DFT results

Task: estimate the r2SCAN+D3(BJ) result for orthorhombic mercury oxide.
Answer: volume 16 Å³/atom
Measurements on HgO (Pnma) find a volume of 16.07 Å³/atom (diffraction).

Q: What does DFT (r2SCAN) give for Ga4AgNi (P4/mmm)?
A: The volume is 17 Å³/atom.

Q: What does DFT-PBEsol give for B4NP2As (P3m1)?
A: The volume is 11 Å³/atom.

Task: estimate the HSE06+D3 result for Ga2TeSe (P-3m1) (P-3m1 order with 17% unlike pairs).
Answer: volume 28 Å³/atom

Q: What does DFT (r2SCAN) give for WV2O8 (P1) (P1 order with 75% unlike pairs)?
A: The volume is 13 Å³/atom.

Q: What does DFT (r2SCAN) give for InScY6N8 (P2/m) (-0.5% biaxial strain in the (100) plane)?
A: The volume is 14 Å³/atom.

Q: What does DFT-PBEsol give for Sn2ZrHfAs2 (Ima2)?
A: The volume is 21 Å³/atom.

Q: What does DFT (r2SCAN) give for NbAs2 (niobium diarsenide) (C2/m)?
A: The volume is 18 Å³/atom.
In experiments on it, the volume is 18.01 Å³/atom (295 K, diffraction).

Task: estimate the DFT-PBEsol result for In3Al2Ga2N2As5 (Cm).
Answer: volume 21 Å³/atom

Task: estimate the DFT-PBEsol result for IrF4 (iridium(IV) fluoride) (Fdd2) (-1% biaxial strain in the (100) plane).
Answer: volume 13 Å³/atom

Task: estimate the MACE-MPA-0 (machine-learned potential) result for Sr2SiO4 (I4/mmm).
Answer: volume 12 Å³/atom

Task: estimate the PET-OMat-S (machine-learned potential) result for HfPdCo (I4mm).
Answer: volume 16 Å³/atom

Task: estimate the optB88-vdW result for Ti2SrCaO6 (I-42m) (at 4 GPa).
Answer: volume 11 Å³/atom

Q: What does DFT (r2SCAN) give for KCdInCl6 (P312)?
A: The volume is 29 Å³/atom.

Task: estimate the PET-OMat-S (machine-learned potential) result for AlCuNd (P-62m).
Answer: volume 21 Å³/atom

Q: What does DFT-PBEsol give for AgGaSe2 (silver gallium diselenide) (Pmn2_1)?
A: The volume is 25 Å³/atom.
When AgGaSe2 (I-42d) is measured, the volume is 24.26 Å³/atom (diffraction).

Task: estimate the DFT (LDA) result for AlB2-type NbB2 (P6/mmm) (+3.6% biaxial strain in the (10-10) plane).
Answer: volume 9 Å³/atom

Q: What does DFT-PBEsol give for InBi (P4/nmm) (-2.4% biaxial strain in the (100) plane)?
A: The volume is 29 Å³/atom.
As measured, unstrained InBi (P4/nmm) has a volume of 29.88 Å³/atom (diffraction).

Task: estimate the r2SCAN-L result for Bi4Hf4Cd3Mg (Amm2).
Answer: volume 25 Å³/atom

Task: estimate the DFT-PBEsol result for ZnAg2La4Mg (R-3m) (-0.5% uniaxial strain along [0001]).
Answer: volume 27 Å³/atom

Task: estimate the rev-vdW-DF2 result for Pt4SnS7Se3 (P3m1) (at 1.5 GPa).
Answer: volume 19 Å³/atom

Task: estimate the rVV10 result for C2H3P5O2 (P2_12_12_1).
Answer: volume 16 Å³/atom

Q: What does DFT (r2SCAN) give for Al4NiCoRu2 (Immm)?
A: The volume is 12 Å³/atom.

Task: estimate the SevenNet-l3i5 (machine-learned potential) result for La3SeO3 (R-3).
Answer: volume 23 Å³/atom